First-principles data

wurtzite carborundum, +2.4% uniaxial strain along [1-100]
functional: PBEsol+D3
volume per atom: 10.6 Å3/atom
experimental value: unstrained SiC (P63mc): volume = 10.34 Å³/atom (diffraction)